Computed values

RbBaMn4As4 in P4/mmm, No. 123 was studied in r2SCAN+DMFT at 600 K with no U on the anions and a fixed double counting, where its daylight transmittance of a metal's 10 nm film by DMFT equals 48 %, its paramagnet's gap in DMFT's optics equals 0.0 eV, its weight of the conductivity under 0.5 eV by DMFT, as a share of the bands' equals 42 %, its absorption coefficient at 5000 nm by DMFT equals 11.2 per μm, its reflectance at 5000 nm by DMFT equals 64 % and its solar absorptance of a flat surface by DMFT equals 62.6 %.

Within r2SCAN+DMFT at 600 K with a fixed double counting, ThMn2Si2 in I4/mmm, No. 139 is found to have a daylight transmittance of a metal's 10 nm film by DMFT of 26 %, a paramagnet's gap in DMFT's optics of 0.0 eV, a weight of the conductivity under 0.5 eV by DMFT, as a share of the bands' of 58 %, an absorption coefficient at 5000 nm by DMFT of 19.6 per μm, a reflectance at 5000 nm by DMFT of 77 % and a solar absorptance of a flat surface by DMFT of 47.5 %.

Within r2SCAN+DMFT at 600 K with a fixed double counting, Heusler Co2FeGa is found to have a daylight transmittance of a metal's 10 nm film by DMFT of 24 %, a paramagnet's gap in DMFT's optics of 0.0 eV, a weight of the conductivity under 0.5 eV by DMFT, as a share of the bands' of 55 %, an absorption coefficient at 5000 nm by DMFT of 19.8 per μm, a reflectance at 5000 nm by DMFT of 78 % and a solar absorptance of a flat surface by DMFT of 38.4 %. Measurements on it find a band gap of 0 eV (metallic, no gap).

filled skutterudite LaFe4Sb12 was studied in r2SCAN+DMFT at 600 K with no U on the anions and a fixed double counting, where its daylight transmittance of a metal's 10 nm film by DMFT equals 11 %, its paramagnet's gap in DMFT's optics equals 0.0 eV, its weight of the conductivity under 0.5 eV by DMFT, as a share of the bands' equals 79 %, its absorption coefficient at 5000 nm by DMFT equals 9.1 per μm, its reflectance at 5000 nm by DMFT equals 61 % and its solar absorptance of a flat surface by DMFT equals 42.7 %. Measurements on it find a band gap of 0 eV (a metal, no gap).

Within r2SCAN+DMFT at 600 K with a fixed double counting, HfMn6Ga2Sn4 in P6/mmm, No. 191 is found to have a daylight transmittance of a metal's 10 nm film by DMFT of 19 %, a paramagnet's gap in DMFT's optics of 0.0 eV, a weight of the conductivity under 0.5 eV by DMFT, as a share of the bands' of 62 %, an absorption coefficient at 5000 nm by DMFT of 19.9 per μm, a reflectance at 5000 nm by DMFT of 78 % and a solar absorptance of a flat surface by DMFT of 42.8 %.

Within r2SCAN+DMFT at 600 K with a fixed double counting, PrMn2Si2 in I4/mmm, No. 139 (remark: 4f levels left out) is found to have a daylight transmittance of a metal's 10 nm film by DMFT of 29 %, a paramagnet's gap in DMFT's optics of 0.0 eV, a weight of the conductivity under 0.5 eV by DMFT, as a share of the bands' of 60 %, an absorption coefficient at 5000 nm by DMFT of 18.5 per μm, a reflectance at 5000 nm by DMFT of 76 % and a solar absorptance of a flat surface by DMFT of 48.4 %.

Within r2SCAN+DMFT at 600 K with a fixed double counting, Mn3Al4 in Immm, No. 71 is found to have a daylight transmittance of a metal's 10 nm film by DMFT of 20 %, a paramagnet's gap in DMFT's optics of 0.0 eV, a weight of the conductivity under 0.5 eV by DMFT, as a share of the bands' of 104 %, an absorption coefficient at 5000 nm by DMFT of 21.4 per μm, a reflectance at 5000 nm by DMFT of 79 % and a solar absorptance of a flat surface by DMFT of 43.2 %.

Within r2SCAN+DMFT at 600 K with no U on the anions and a fixed double counting, La6Fe9Al4As in I4/mcm, No. 140 is found to have a daylight transmittance of a metal's 10 nm film by DMFT of 25 %, a paramagnet's gap in DMFT's optics of 0.0 eV, a weight of the conductivity under 0.5 eV by DMFT, as a share of the bands' of 96 %, an absorption coefficient at 5000 nm by DMFT of 24.8 per μm, a reflectance at 5000 nm by DMFT of 82 % and a solar absorptance of a flat surface by DMFT of 38.6 %.

Within r2SCAN+DMFT at 600 K with a fixed double counting, Zr6Co23 in Fm-3m is found to have a daylight transmittance of a metal's 10 nm film by DMFT of 17 %, a paramagnet's gap in DMFT's optics of 0.0 eV, a weight of the conductivity under 0.5 eV by DMFT, as a share of the bands' of 86 %, an absorption coefficient at 5000 nm by DMFT of 36.7 per μm, a reflectance at 5000 nm by DMFT of 88 % and a solar absorptance of a flat surface by DMFT of 33.1 %.

Zr6MnTe2 in P-62m, No. 189 was studied in r2SCAN+DMFT at 600 K with no U on the anions and a fixed double counting, where its daylight transmittance of a metal's 10 nm film by DMFT equals 22 %, its paramagnet's gap in DMFT's optics equals 0.0 eV, its weight of the conductivity under 0.5 eV by DMFT, as a share of the bands' equals 96 %, its absorption coefficient at 5000 nm by DMFT equals 26.9 per μm, its reflectance at 5000 nm by DMFT equals 83 % and its solar absorptance of a flat surface by DMFT equals 42.3 %.

Within r2SCAN+DMFT at 600 K with a fixed double counting, FeB-type manganese monoboride is found to have a daylight transmittance of a metal's 10 nm film by DMFT of 28 %, a paramagnet's gap in DMFT's optics of 0.0 eV, a weight of the conductivity under 0.5 eV by DMFT, as a share of the bands' of 71 %, an absorption coefficient at 5000 nm by DMFT of 32.8 per μm, a reflectance at 5000 nm by DMFT of 86 % and a solar absorptance of a flat surface by DMFT of 42.6 %. Experiment gives MnB (Pnma) a band gap of 0 eV (a metal, no gap).